Hf-Pd-Zn compound HfPd6Zn (P4/mmm) by r2SCAN => lattice parameter a 3.945 Å, c-axis length 7.811 Å, D_calc 12.06 g/cm³, average nearest-neighbor distance 2.763 Å, minimum distance from Hf to its nearest neighbors 2.789 Å, distance from Hf to its farthest first-shell neighbor 2.797 Å
Hf-Mo compound Hf2Mo (Cmcm), +1% uniaxial strain parallel to [010] by r2SCAN => lattice parameter a 3.370 Å, unit-cell edge length b 14.36 Å, c-axis length 4.913 Å, D_calc 12.65 g/cm³, average nearest-neighbor distance 2.734 Å, minimum distance from Mo to its nearest neighbors 2.712 Å
MgAl4 (I4/m) by r2SCAN => lattice parameter a 6.493 Å, c-axis length 4.045 Å, D_calc 2.575 g/cm³, average nearest-neighbor distance 2.852 Å
CaAgSeCl (R-3m), +1.5% biaxial strain in the (0001) plane by HSE06+D3 => lattice parameter a 4.336 Å, c-axis length 36.64 Å, D_calc 4.381 g/cm³, average nearest-neighbor distance 2.764 Å, minimum distance from Se to its nearest neighbors 2.734 Å, distance from Se to its farthest first-shell neighbor 2.981 Å
Xe (P63/mmc), at 1.5 GPa by HSE06+D3 => lattice parameter a 4.177 Å, c-axis length 6.819 Å, D_calc 4.232 g/cm³, average nearest-neighbor distance 4.176 Å, minimum distance from Xe to its nearest neighbors 4.176 Å, distance from Xe to its farthest first-shell neighbor 4.177 Å; vs lab value: Xe (P63/mmc): a = 4.34 Å (film, 26 K); Xe (solid, Fm-3m) at ambient pressure: density 3.78 g/cm³ (solid, cryogenic)
hafnium tantalum carbide (HfTa2C2) (C2/m) by r2SCAN => lattice parameter a 5.392 Å, unit-cell edge length b 9.837 Å, c-axis length 3.209 Å, D_calc 13.70 g/cm³, average nearest-neighbor distance 2.198 Å, average distance between Ta and its 4 nearest neighbours 2.176 Å
HfZrS2Te2 (P-3m1), +0.5% biaxial strain in the (0001) plane by r²SCAN+rVV10 => lattice parameter a 3.813 Å, c-axis length 12.70 Å, D_calc 6.120 g/cm³, average nearest-neighbor distance 2.728 Å, minimum distance from Hf to its nearest neighbors 2.855 Å, distance from Hf to its farthest first-shell neighbor 2.855 Å
Zn2Cd3SSe4 (Imm2) by PBEsol => lattice parameter a 4.122 Å, unit-cell edge length b 20.74 Å, c-axis length 5.849 Å, D_calc 5.420 g/cm³, average nearest-neighbor distance 2.471 Å